DFT results

Sr4CrTaO8 (strontium chromium tantalum oxide) in Cmmm by PBE+U => mean atomic volume 14.4 Å³/atom
Al2AsGa6P7 in P3m1, (0001)-plane biaxial strain: +0.75% by PBEsol => hole eff. mass (directional harmonic avg.) 0.313 m0, total energy per atom referenced to zero strain 1.256 meV/atom, mean in-plane stress (negative in compression) 1.414 GPa
CuPt-ordered InGaP2 in R3m, -1.5% biaxial strain in the (0001) plane by GFN1-xTB (tight binding) => total energy per atom referenced to zero strain 4.691 meV/atom, mean in-plane stress (negative in compression) -2.132 GPa
LuInTa2O8 (lutetium indium tantalum oxide) in P2, (001)-plane biaxial strain: +1.5% by PET-OMat-S+D3(BJ) (machine-learned potential) => total energy per atom referenced to zero strain 4.615 meV/atom, mean in-plane stress (negative in compression) 3.911 GPa
MgCd2SnO4 (magnesium cadmium tin oxide) in Amm2, uniaxially strained by -2% along [010] by r²SCAN+D3(BJ) => unit-cell parameter a 3.739 Å, unit-cell parameter b 6.755 Å, cell parameter along the c axis 9.302 Å, calculated density 6.105 g cm⁻³, mean nearest-neighbour (NN) spacing 2.046 Å, shortest center-to-vertex distance in the Mg coordination polyhedron 1.939 Å
MnAs2O6 in P-31m by MS2 => maximum local spin moment 4.590 μ_B
BBe2F2KO3 in R32, uniaxially strained by -0.8% along [11-20] by PET-OMat-S (machine-learned potential) => mean atomic volume 12.4 Å³/atom [measured: unstrained BBe2F2KO3 (R32): volume 11.78 Å³/atom (diffraction)]
CGaMo2 MAX phase in P63/mmc, biaxially strained by +2.4% in the (0001) plane, cell otherwise fixed by r²SCAN => density of states N(E) averaged over approximately E_F ± 0.2 eV 0.569 states/eV per atom
HfWO2 (hafnium tungsten oxide) in P-6 by LDA => density of states N(E) averaged over approximately E_F ± 0.4 eV 0.572 states/eV per atom
Eu4SnSb2 (europium tin antimonide) in I-42d by PBE+U => mean atomic volume 34.7 Å³/atom
FeAuB8 (iron gold boride) in C2/m by PET-OMat-S (machine-learned potential) => heat of formation 0.31 eV/atom
ZrTiPtSe6 (zirconium titanium platinum selenide) in R3 by rev-vdW-DF2 => calculated density 6.488 g cm⁻³, mean nearest-neighbour (NN) spacing 2.578 Å, unit-cell parameter a 6.227 Å, cell parameter along the c axis 18.48 Å, average distance from the Ti site to its 6 nearest neighbors 2.565 Å